Task: estimate the r2SCAN+U shifted to the HSE06 gap result for Co3OF5 (P-1).
Answer: refractive index n at 44° from [100] (λ = 589 nm) 1.63, refractive index n for 589 nm light polarised at 40° to the c axis 1.77 and refractive index n at 46° from [100] (λ = 589 nm) 2.38

Q: What does r2SCAN+rVV10 shifted to the HSE06 gap give for monoclinic C₉H₁₄N₄O₄ (P2₁)?
A: The refractive index for 589 nm light polarised parallel to the b-axis is 1.55, the index of refraction at 589 nm almost perpendicular to the ab-plane is 1.72 and the refractive index n at 9° from [100] (λ = 589 nm) is 1.86.

Task: estimate the r2SCAN+rVV10 shifted to the HSE06 gap result for monoclinic Sr₄GeTeI₂ (P2/m).
Answer: refractive index n at 17° from [100] (λ = 589 nm) 2.66, refractive index for 589 nm light polarised parallel to the b-axis 2.52 and refractive index n for 589 nm light polarised at 36° to the c axis 2.81

Task: estimate the r2SCAN shifted to the HSE06 gap result for Ge3(PO4)F3 (P1).
Answer: refractive index n at 43° from [100] (λ = 589 nm) 1.73, n(589 nm) at 54° from the b axis 1.74 and n(589 nm) at 39° from the b axis 1.77

Q: What does r2SCAN+rVV10 shifted to the HSE06 gap give for monoclinic CuMg₂Cl₆ (C2/m)?
A: The refractive index n for 589 nm light polarised at 3° to the c axis is 1.85, the n(589 nm) nearly ⊥ bc is 1.95 and the refractive index for 589 nm light polarised parallel to the b-axis is 1.95.

Q: What does r2SCAN+U shifted to the HSE06 gap give for triclinic Li₂AgNiF₆ (P1)?
A: The n(589 nm) at 52° from the b axis is 1.57, the refractive index n at 42° from [100] (λ = 589 nm) is 1.91 and the refractive index n for 589 nm light polarised at 39° to the c axis is 1.92.

Q: What does r2SCAN+rVV10 shifted to the HSE06 gap give for orthorhombic Ba₃TeSe₂ (Immm)?
A: The refractive index n along [100] at λ = 589 nm is 2.41, the refractive index for 589 nm light polarised parallel to the b-axis is 2.40 and the RI at 589 nm (along c) is 2.41.

Task: estimate the r2SCAN shifted to the HSE06 gap result for trigonal CsInHfF₆ (P312).
Answer: ordinary-ray index of refraction at a wavelength of 589 nm 1.57 and RI at 589 nm (along c) 1.56

Task: estimate the r2SCAN+U+rVV10 shifted to the HSE06 gap result for C4H20MnN2O10S2 (P-1).
Answer: refractive index n for 589 nm light polarised at 37° to the c axis 1.59, n(589 nm) at 23° from the b axis 1.64 and refractive index n at 6° from [100] (λ = 589 nm) 1.64

In experiments on GaS (P63/mmc), the refractive index is 2.715 (at 633 nm). In experiments on GaS (beta, hexagonal layered, P63/mmc), the refractive index is 2.65 (single crystal, at 1000 nm, in the basal plane, 300 K, optical transmission and reflection).
Q: What does r2SCAN+rVV10 shifted to the HSE06 gap give for hexagonal gallium monosulfide (P6̄m2)?
A: The ordinary-ray index of refraction at a wavelength of 589 nm is 2.64 and the RI at 589 nm (along c) is 2.62.

Task: estimate the r2SCAN+U shifted to the HSE06 gap result for monoclinic Mn₃FeNb₈O₂₄ (P2).
Answer: refractive index for 589 nm light polarised parallel to the b-axis 2.35, n(589 nm) nearly ⊥ bc 2.45 and refractive index n for 589 nm light polarised at 3° to the c axis 2.49

Q: What does r2SCAN shifted to the HSE06 gap give for monoclinic Ho₅O₄(TeO₃)₂Cl₃ (C2/m)?
A: The refractive index n for 589 nm light polarised at 21° to the c axis is 1.95, the refractive index for 589 nm light polarised parallel to the b-axis is 1.99 and the refractive index n at 21° from [100] (λ = 589 nm) is 2.04.